{"compound": "ZrSnS2Se2", "space_group": "P2/m", "system": "+1.5% biaxial strain in the (100) plane", "method": "PBE+D3(BJ)", "V/N [Å³ per atom]": 23.9}
{"compound": "InSr2VO6", "space_group": "P4/mmm", "method": "PET-MAD-S 1.6 (machine-learned potential)", "V/N [Å³ per atom]": 12.8}
{"compound": "FeAuGa2 intermetallic", "space_group": "P4/mmm", "method": "DFT (PBEsol)", "V/N [Å³ per atom]": 14.0}
{"compound": "SrAl2SnO6 (strontium aluminum tin oxide)", "space_group": "R32", "method": "MACE-MPA-0 (machine-learned potential)", "V/N [Å³ per atom]": 10.9}
{"compound": "indium(II) sulfide", "space_group": "C2/m", "method": "SevenNet-0+D3(BJ) (machine-learned potential)", "V/N [Å³ per atom]": 23.2, "experiment": "InS (Pnnm): volume = 23.29 Å³/atom (diffraction)"}
{"compound": "NiPt", "space_group": "R-3m", "method": "SevenNet-0 (machine-learned potential)", "V/N [Å³ per atom]": 13.5}
{"compound": "SnHfO4", "space_group": "P-421m", "system": "+3% uniaxial strain along [110]", "method": "SevenNet-0 (machine-learned potential)", "V/N [Å³ per atom]": 13.0}
{"compound": "ordered Ta0.5Nb0.5N", "space_group": "P2/m", "system": "at 6 GPa", "method": "DFT-LDA", "V/N [Å³ per atom]": 10.2}
{"compound": "ScBiO4 (scandium bismuth oxide)", "space_group": "I-4", "method": "r2SCAN meta-GGA", "V/N [Å³ per atom]": 26.7}
{"compound": "TiMo4 intermetallic", "space_group": "Fmmm", "method": "EAM (force field)", "V/N [Å³ per atom]": 16.0}
{"compound": "SnSSe", "space_group": "Cm", "method": "PBE+D3(BJ)", "V/N [Å³ per atom]": 24.1}
{"compound": "ordered In0.5Ga0.5N", "space_group": "R3m", "method": "GFN1-xTB (tight binding)", "V/N [Å³ per atom]": 14.9}
{"compound": "hexagonal GST147", "method": "rev-vdW-DF2", "V/N [Å³ per atom]": 31.7}
{"compound": "BiSi2NbO8", "space_group": "I-4m2", "system": "+2.25% uniaxial strain along [001]", "method": "DFT (PBEsol)", "V/N [Å³ per atom]": 11.9}
{"compound": "Zr2Ir", "space_group": "I4/mcm", "system": "+0.5% biaxial strain in the (001) plane", "method": "DFT (PBEsol)", "V/N [Å³ per atom]": 19.8}
{"compound": "α-trigermanium tetranitride", "system": "+4.5% biaxial strain in the (0001) plane", "method": "DFT-LDA", "V/N [Å³ per atom]": 13.1}